DFT results

compound & symmetry & case & method & remark & result & measured \\
\hline
In4AlP4As & I-4m2 & - & B1WC & - & computed smallest direct gap 1.489 eV & - \\
HgAl$_{2}$Te$_{4}$ & P-42m & - & DFT-LDA & - & computed smallest direct gap 0.912 eV & - \\
SbGaS$_{2}$Se & Cm & - & TASK & - & computed smallest direct gap 1.820 eV & - \\
TiPt$_{2}$S$_{5}$Se & Cm & [100] axis strained uniaxially by +1.5% & DFT-LDA & - & computed smallest direct gap 0.605 eV & - \\
C$_{2}$H$_{16}$B$_{9}$N & P2$_{1}$ & - & r2SCAN+D3(BJ) & doubtful: the cell isn't fully relaxed & computed smallest direct gap 3.877 eV & - \\
Lu$_{8}$O$_{8}$H$_{7}$F & R3m & at 15 gigapascals & HSE & - & computed smallest direct gap 4.374 eV; hole mass (harmonic mean over directions) 1.119 m_e & - \\
C$_{18}$H$_{14}$O$_{2}$Se$_{2}$ & P-1 & biaxially strained by +1.5% in the (010) plane, cell otherwise fixed & GW (G0W0@HSE06) & - & computed smallest direct gap 2.653 eV & - \\
half-Heusler TiPtGe & F-43m & strained +2.4% in shear between [001] and [110] & DD-r2SCANH & - & computed smallest direct gap 2.269 eV & - \\
Ge$_{6}$Se$_{5}$Te & C2/m & [010] axis strained uniaxially by +0.5% & BEEF-vdW & - & computed smallest direct gap 0.299 eV & - \\
Ca3MgS4 & Cmmm & - & AM05 & - & computed smallest direct gap 2.432 eV & - \\
scheelite-type LuVO4 & I41/a & +0.8% uniaxial strain along [100] & r²SCAN & - & computed smallest direct gap 2.877 eV & unstrained LuVO4 (I41/amd): band gap = 3.79 eV (normal-incidence reflectance maximum) \\
BeSe & P63/mmc & at 6 GPa & HISS & - & computed smallest direct gap 3.830 eV; hole mass (harmonic mean over directions) 0.370 m_e & BeSe (zincblende, F-43m) at ambient pressure: smallest direct gap = 5.5 eV (direct gap at zone centre) \\
rosiaite (PbSb$_{2}$O$_{6}$) & - & [1-100] axis strained uniaxially by -0.75% & HSE06@PBE & - & computed smallest direct gap 3.508 eV & - \\
GeSb2Te4 & - & sheet, +1% uniaxial strain along a shortest lattice vector & HSE06@PBE & - & computed smallest direct gap 0.753 eV & - \\
4H-ZnS & - & relaxed from P63mc & HISS & - & computed smallest direct gap 3.959 eV & band gap = 3.85 eV (4H) \\
Rb$_{2}$CaMgSb$_{2}$ & P-4m2 & [001] axis strained uniaxially by -1% & GW (G0W0@PBEsol) & - & computed smallest direct gap 1.894 eV & - \\